DFT results

SevenNet-l3i5+D3(BJ) (machine-learned potential) run on RbBa2TaO5 (Immm) (remark: without LO-TO splitting) finished: highest optical phonon frequency at Γ = 660 cm-1
hybrid DFT (HSE06) run on RaCaSe2 (R-3m) (remark: without LO-TO splitting) finished: highest optical phonon frequency at Γ = 198 cm-1
DFT (LDA) run on NiIn2 (Fm-3m) (remark: without LO-TO splitting) finished: highest optical phonon frequency at Γ = 189 cm-1
MACE-MPA-0 (machine-learned potential) run on BiNbO4 (C2/c), -1% biaxial strain in the (001) plane (remark: without LO-TO splitting) finished: highest optical phonon frequency at Γ = 713 cm-1 [observed: unstrained BiNbO4 (Pnna): highest zone-centre phonon = 894 cm⁻¹ (powder, Raman scattering at room temperature)]
DFT (PBEsol) run on Au2HPS4 (P1), +3% biaxial strain in the (001) plane (remark: without LO-TO splitting) finished: highest optical phonon frequency at Γ = 2483 cm-1
DFT (r2SCAN) run on TaCoRh (C2/m), -1.5% biaxial strain in the (001) plane (remark: without LO-TO splitting) finished: highest optical phonon frequency at Γ = 254 cm-1
DFT (r2SCAN) run on Sr2FeO3 (Immm) (remark: doubtful; without LO-TO splitting) finished: highest optical phonon frequency at Γ = 536 cm-1
rVV10 run on V2PtS4Se2 (C2/m) (remark: without LO-TO splitting) finished: highest optical phonon frequency at Γ = 383 cm-1
DFT (PBEsol) run on SnO2 (I4/m) (remark: without LO-TO splitting) finished: highest optical phonon frequency at Γ = 718 cm-1 [observed: SnO2 (rutile, P42/mnm): highest zone-centre phonon = 777 cm⁻¹ (single crystal, B2g mode)]
hybrid DFT (HSE06) run on CsLiSnBr4Cl2 (C2), -3% biaxial strain in the (001) plane (remark: without LO-TO splitting) finished: highest optical phonon frequency at Γ = 302 cm-1
DFT (r2SCAN) run on Rb2TeBr4I2 (C2/m) (remark: without LO-TO splitting) finished: highest optical phonon frequency at Γ = 184 cm-1
DFT (PBEsol) run on YCuAu2 (P4/mmm) (remark: without LO-TO splitting) finished: highest optical phonon frequency at Γ = 172 cm-1